Simulation summary

| Crystal | Symmetry | System | expt. | Theory | Computed electronic band gap [eV] |
|---|---|---|---|---|---|
| WTe2 | P-6m2 | - | WTe2 (1T', 6-layer polytype): band gap = 0.06 eV (quantum spin Hall monolayer on bilayer graphene/6H-SiC, ARPES) | rVV10 | 0.9 |
| Ga4AlInN4SbP | Cm | - | - | r2SCAN+SOC | 0.0 |
| RbNaBr2 | P4/nmm | - | - | HSE06 | 4.7 |
| CaBaSi4 | #119 | - | - | HSE06 | 0.0 |
| Nb2Pb2O7 | #12 | - | - | DD-r2SCANH+SOC | 4.2 |
| TiHfAsP | #186 | - | - | LDA (VWN) | 0.0 |
| Ga6P2As3Sb | P3m1 | on the lattice of Al6P2As3Sb | - | PBEsol | 0.0 |
| In4GaN5 | #44 | - | Ga0.2In0.8N (alloy, P63mc): band gap = 0.98 eV (film, 10 K, photoluminescence) | M06-SX | 1.0 |
| MnAuCaSi2 | #119 | - | - | HSE03 | 0.0 |
| SnVZr | #139 | - | - | r²SCAN | 0.0 |
| GeSiO4 | Cmmm | -2% biaxial strain in the (001) plane | - | GLLB-SC | 5.9 |
| Ru2Ge3 | P-4c2 | at 6 GPa | Ru2Ge3 (tetragonal (high-temperature), P-4c2) at ambient pressure: band gap = 0.34 eV (high-temperature phase, from resistivity, resistivity vs temperature) | OFR2 | 0.4 |
| 3R-MoSSe | - | +1.5% biaxial strain in the (0001) plane, other dimensions held | MoSSe (P3m1): optical gap = 1.78 eV (film, 1 layer, 0 K, photoluminescence of the neutral exciton) | HSE06+D3(BJ) | 1.1 |
| AuScMg2 | #216 | - | - | HSE06 | 0.0 |
| AlInN2 | #122 | -1% uniaxial strain along [001] | Al0.5In0.5N (alloy, wurtzite, P63mc): optical gap = 2.56 eV (film, sputtered on sapphire, degenerate n-type 10^20-10^21 cm-3, Burstein-Moss shifted) | AM05 | 1.4 |
| barium triselenide | #63 | - | BaSe3 (P-421m): band gap = 1.6 eV (powder, optical absorption edge) | PBE0 | 1.8 |
| Cu6LiGe | #187 | on the lattice of PdCu6Ge | - | HISS | 0.0 |
| Y2TeSe | R3m | +1.5% uniaxial strain along [11-20] | - | LDA | 0.0 |
| RuV2Ti | #71 | - | - | AM05 | 0.0 |
| Rb2ClBr | P4/mmm | on the lattice of Cs2ClBr | - | PBEsol | 4.1 |
| Ga3Au2Y | #191 | - | - | optB88-vdW | 0.0 |
| barium hexafluorozirconate | #225 | - | - | HSE06 | 9.2 |
| GaInTi6 | #187 | - | - | SCAN+rVV10 | 0.0 |
| SnCu2Na2Te4 | #12 | - | - | r²SCAN | 0.0 |
| Al5Ti | #167 | - | - | HSE06 | 0.0 |
| 1T-platinum disulfide | - | -1.5% biaxial strain in the (10-10) plane | unstrained PtS2 (P-3m1): band gap = 0.95 eV (layer-type structure) | r²SCAN | 0.8 |
| Sr5BaSi2O10 | #42 | - | - | PBEsol | 3.6 |
| cubic sodium sulfide | - | - | - | GW (G₀W₀@r2SCAN) | 4.5 |
| CdCu2SiS2Te2 | #5 | -1% uniaxial strain along [001] | - | DD-r2SCANH | 1.8 |
| Mn2OSe | #122 | on the lattice of Cd2OSe | - | PBEsol+DMFT | 1.8 |
| chalcopyrite silver gallium telluride | - | - | band gap = 1.15 eV | HSE06 | 1.2 |
| ZrSiC2 | #186 | -2.25% biaxial strain in the (0001) plane | - | TPSS | 0.7 |